Simulation summary

At the mBJ level, ordered In0.875Ga0.125S (space group Pm, No. 6) shows a calculated widest gap in the density of states around EF of 2.342 eV and a calculated gap between the highest occupied and lowest unoccupied levels of 2.342 eV.

According to HSE06, V_Ga^0 (site 4 of 6) in As4Ga6PSb (space group Pmm2, No. 25) (24-atom supercell) has a calculated widest gap in the density of states around EF of 0.739 eV and a calculated gap between the highest occupied and lowest unoccupied levels of 0.000 eV.

At the revPBE0 level, Si_V in Na3O3SV (space group R3c, No. 161) (substituted fraction x = 1/4) shows a calculated widest gap in the density of states around EF of 3.670 eV, a calculated gap between the highest occupied and lowest unoccupied levels of 1.415 eV, a total magnetization of the cell of 1 μ_B and a largest local magnetic moment (spin contribution) of 0.422 μ_B.

At the LDA level, a neutral Ga-on-Sb antisite (site 3 of 3) in Ga3Al2P2Sb3 (space group Cm) (30-atom cell) shows a calculated widest gap in the density of states around EF of 0.270 eV and a calculated gap between the highest occupied and lowest unoccupied levels of 0.000 eV.

According to HSE06, Pd_Cd in stannite CdCu2GeTe4 (substituted fraction x = 1/4) has a calculated widest gap in the density of states around EF of 0.214 eV and a calculated gap between the highest occupied and lowest unoccupied levels of 0.000 eV.

According to r2SCAN, Cl_S (next to 6 Ca) in Ca2MgS3 (space group P-3m1, No. 164) (substituted fraction x = 1/12) has a calculated widest gap in the density of states around EF of 2.999 eV and a calculated gap between the highest occupied and lowest unoccupied levels of 0.000 eV.

At the sX-LDA level, Sr2H3NO6 (space group P-62m) shows a calculated widest gap in the density of states around EF of 4.694 eV and a calculated gap between the highest occupied and lowest unoccupied levels of 4.694 eV.

Measurements on undoped Br5Pb2Rb (I4/mcm) find an optical gap of 3.47 eV (polarized optical absorption edge). According to r²SCAN+rVV10, In_Pb in Br5Pb2Rb (space group Fmmm, No. 69) (substituted fraction x = 1/8) has a calculated widest gap in the density of states around EF of 1.684 eV and a calculated gap between the highest occupied and lowest unoccupied levels of 0.547 eV.

According to BLYP, Bi substituting for Cd (next to 1 S, 1 Se and 2 Te) in Cd4SSe2Te (space group Pma2) (1 in 16) has a calculated widest gap in the density of states around EF of 0.890 eV and a calculated gap between the highest occupied and lowest unoccupied levels of 0.000 eV.

Measurements on ZnSnO3 (R3c) find a band gap of 3.4 eV. According to TASK, LiNbO3-type zinc metastannate (space group R3c, No. 161) has a calculated widest gap in the density of states around EF of 2.848 eV and a calculated gap between the highest occupied and lowest unoccupied levels of 2.848 eV.

According to r²SCAN+D3(BJ), Te_S^0 in S2TeZn3 (space group Imm2, No. 44) (30-atom supercell) has a calculated widest gap in the density of states around EF of 1.869 eV and a calculated gap between the highest occupied and lowest unoccupied levels of 1.869 eV.

At the HSE06 level, In_Al in Al2MgSe4 (space group P-42m, No. 111) (substituted fraction x = 1/8) shows a calculated widest gap in the density of states around EF of 2.818 eV and a calculated gap between the highest occupied and lowest unoccupied levels of 2.818 eV.

Experiment gives undoped GaAs (F-43m) a band gap of 1.35 eV (direct). At the HSE06 level, Re_Ga in ZB gallium arsenide (substituted fraction x = 1/16) shows a calculated widest gap in the density of states around EF of 1.250 eV and a calculated gap between the highest occupied and lowest unoccupied levels of 1.250 eV.

According to CAM-B3LYP, C_N (site 1 of 8) in Al3Ga3In2N8 (space group R3m, No. 160) (dopant: C, 3.12%) has a calculated widest gap in the density of states around EF of 0.752 eV, a calculated gap between the highest occupied and lowest unoccupied levels of 0.000 eV and a largest local magnetic moment (spin contribution) of 0.309 μ_B.

At the HSE06 level, Zn_Cd^0 in CdS2TeZn2 (space group P3m1, No. 156) (24-atom supercell) shows a calculated widest gap in the density of states around EF of 1.178 eV and a calculated gap between the highest occupied and lowest unoccupied levels of 1.178 eV.

According to HSE06, P substituting for C in KC (space group I41/acd) (1 in 16) has a calculated widest gap in the density of states around EF of 2.494 eV, a calculated gap between the highest occupied and lowest unoccupied levels of 1.342 eV, a total magnetization of the cell of 1 μ_B and a largest local magnetic moment (spin contribution) of 0.247 μ_B.

According to PBEsol, Ba3O24Sr5Ti8 (space group P4/mmm, No. 123) has a calculated widest gap in the density of states around EF of 1.821 eV and a calculated gap between the highest occupied and lowest unoccupied levels of 1.821 eV.

At the r2SCAN level, Br_O (6-fold site) in HfO8Sr6 (space group Fm-3m, No. 225) (dopant: Br, 6.25%) shows a calculated widest gap in the density of states around EF of 3.889 eV and a calculated gap between the highest occupied and lowest unoccupied levels of 0.000 eV.

Experimentally, InS (Pnnm) has a band gap of 2.07 eV (orthorhombic, 4.2 K). At the r2SCAN level, indium monosulfide (space group Pnnm, No. 58) shows a calculated widest gap in the density of states around EF of 1.775 eV and a calculated gap between the highest occupied and lowest unoccupied levels of 1.775 eV.

At the sX-LDA level, Bi_Pb in PbSe2Sr (space group P4/mmm, No. 123) (substituted fraction x = 1/8) (remark: doubtful) shows a calculated widest gap in the density of states around EF of 0.997 eV and a total magnetization of the cell of 1 μ_B.

At the B3LYP level, S_Se in Cs2Li2Se4Zr (space group C222, No. 21) (substituted fraction x = 1/16) shows a calculated widest gap in the density of states around EF of 3.885 eV and a calculated gap between the highest occupied and lowest unoccupied levels of 3.885 eV.

According to HISS, Ag2AsF5O (space group Imm2, No. 44) has a calculated widest gap in the density of states around EF of 4.288 eV and a calculated gap between the highest occupied and lowest unoccupied levels of 4.288 eV.

Measurements on undoped SiC (4H, P63mc) find a band gap of 3.26 eV (300 K). According to GW (G0W0@r²SCAN), Sn_C (site 2 of 2) in 4H-silicon carbide (space group P6_3mc, No. 186) (substituted fraction x = 1/36) has a calculated widest gap in the density of states around EF of 1.764 eV and a calculated gap between the highest occupied and lowest unoccupied levels of 1.764 eV.

In experiments on In0.5Al0.5N (alloy, wurtzite, P63mc), the optical gap is 2.56 eV (film, sputtered on sapphire, degenerate n-type 10^20-10^21 cm-3, Burstein-Moss shifted). According to MS2, P_N (site 3 of 8) in ordered In0.5Al0.5N (space group Pm, No. 6) (substituted fraction x = 1/16) has a calculated widest gap in the density of states around EF of 1.179 eV and a calculated gap between the highest occupied and lowest unoccupied levels of 1.179 eV.